DFT results

Q: What does r²SCAN give for Ag3Ge5P6 (I-43m)?
A: The bulk modulus K is 73 GPa.

Task: estimate the r²SCAN result for tetragonal Cr3 Ni4 V9 (#131).
Answer: bulk modulus K 190 GPa

Q: What does r²SCAN+rVV10 give for trigonal Al3 Mn1 P1 S4 (#156)?
A: The bulk modulus K is 60 GPa.

Q: What does r²SCAN+rVV10 give for trigonal Ag1 Bi2 Ga1 Na2 (#156)?
A: The bulk modulus K is 40 GPa.

Q: What does r²SCAN+rVV10 give for trigonal B6 F6 N6 Ni1 Ti1 (#149)?
A: The bulk modulus K is 96 GPa.

Q: What does r²SCAN give for Pd7Pt6Cu19 (P4/mmm)?
A: The bulk modulus K is 186 GPa.

In the lab, Fe1 O4 P1 (P3121) shows a bulk modulus of 24.2 GPa (high-pressure neutron powder diffraction).
Q: What does r²SCAN+U give for monoclinic Fe1 O4 P1 (#5)?
A: The bulk modulus K is 26 GPa.

Q: What does r²SCAN give for tetragonal Cu1 Fe2 S2 Se2 Tl1 (#119)?
A: The bulk modulus K is 54 GPa.

Q: What does r²SCAN give for orthorhombic Mn1 Sc1 Si1 (#62)?
A: The bulk modulus K is 91 GPa.

Q: What does r²SCAN+U give for Cu5V2O10 (P-3m1)?
A: The bulk modulus K is 83 GPa.

Q: What does r²SCAN+rVV10 give for rhombohedral Ca3 N2 Pm3 Sn1 Tl1 (#166)?
A: The bulk modulus K is 71 GPa.

Task: estimate the GGA-PBEsol result for hexagonal As2 Co1 Pd1 Sr2 (#187).
Answer: bulk modulus K 71 GPa

Task: estimate the r²SCAN+rVV10 result for Ba2AuBi (Fm-3m).
Answer: bulk modulus K 35 GPa

Q: What does r²SCAN give for orthorhombic Co2 Ga5 Li2 Rh2 (#59)?
A: The bulk modulus K is 137 GPa.

Q: What does GGA-PBEsol give for Ti2Co2NiCuIn2 (P-4m2)?
A: The bulk modulus K is 162 GPa.

Task: estimate the r²SCAN+rVV10 result for tetragonal Co1 Mn1 Te2 (#115).
Answer: bulk modulus K 20 GPa

Q: What does r²SCAN give for monoclinic S3 Tm2 (#10)?
A: The bulk modulus K is 37 GPa.

Q: What does r²SCAN give for tetragonal Ga3 Ge2 Li3 Si1 (#115)?
A: The bulk modulus K is 61 GPa.

Task: estimate the r²SCAN result for monoclinic Fe6 La4 O15 (#8).
Answer: bulk modulus K 113 GPa

Q: What does r²SCAN give for cubic Co7 Pt1 (#225)?
A: The bulk modulus K is 209 GPa.

Q: What does r²SCAN give for hexagonal C5 Cr4 Hf1 (#194)?
A: The bulk modulus K is 316 GPa.

Task: estimate the r²SCAN+rVV10 result for rhombohedral Ca1 Pb1 Te2 (#166) (non-spin-polarized).
Answer: bulk modulus K 43 GPa

Q: What does r²SCAN give for Cu2ScGaS4 (I-4)?
A: The bulk modulus K is 80 GPa.

Task: estimate the r²SCAN result for BaVO3 (P63/mmc).
Answer: bulk modulus K 113 GPa

Q: What does r²SCAN+rVV10 give for trigonal Ba1 S2 Sn2 (#164)?
A: The bulk modulus K is 39 GPa.

Q: What does r²SCAN give for monoclinic Cd1 Hf1 Li2 Mg1 O5 (#8)?
A: The bulk modulus K is 129 GPa.

Task: estimate the r²SCAN result for cubic Co5 Ni3 (#221).
Answer: bulk modulus K 215 GPa

Task: estimate the r²SCAN result for tetragonal Be1 Lu2 O4 (#139).
Answer: bulk modulus K 214 GPa

Q: What does r²SCAN+rVV10 give for rhombohedral Hf1 Li2 O6 Te1 (#146)?
A: The bulk modulus K is 83 GPa.

Q: What does r²SCAN give for ScGaN2 (P3m1)?
A: The bulk modulus K is 179 GPa.

Task: estimate the r²SCAN result for monoclinic Fe1 O4 Ru1 (#14).
Answer: bulk modulus K 191 GPa

Task: estimate the r²SCAN result for cubic Co4 Fe5 Si4 Ti3 (#225).
Answer: bulk modulus K 220 GPa